Calculated properties

Calculations on Ba2CaCu2Tl2O8 (I4/mmm) (at 4 GPa) with PET-MAD-S 1.6 (machine-learned potential) yield an average volume per atom of 14.2 Å³/atom. Experimentally, Ba2CaCu2Tl2O8 (I4/mmm) at ambient pressure has a volume of 14.52 Å³/atom (diffraction).
Calculations on Ni2AgCuAl6 (P3m1, trigonal) (+1.5% [0001]/[11-20] shear strain) with DFT (PBEsol) yield a near-Fermi-level density of states (DOS, window half-width ≈ 0.2 eV) of 0.207 states/eV per atom, an elastic strain energy of 0.747 meV atom⁻¹ and a shear stress component of 1.121 GPa.
Calculations on Ca2Cu2ZnO2S2 (I4/mmm, tetragonal) ((100) in-plane biaxial strain of -1.5%) with DFT (PBEsol) yield a conduction-band effective mass of 0.23 m_e.
With DFT (PBEsol), we obtain for CsMgIrCl6 (P312, trigonal) an average volume per atom of 29.4 Å³/atom.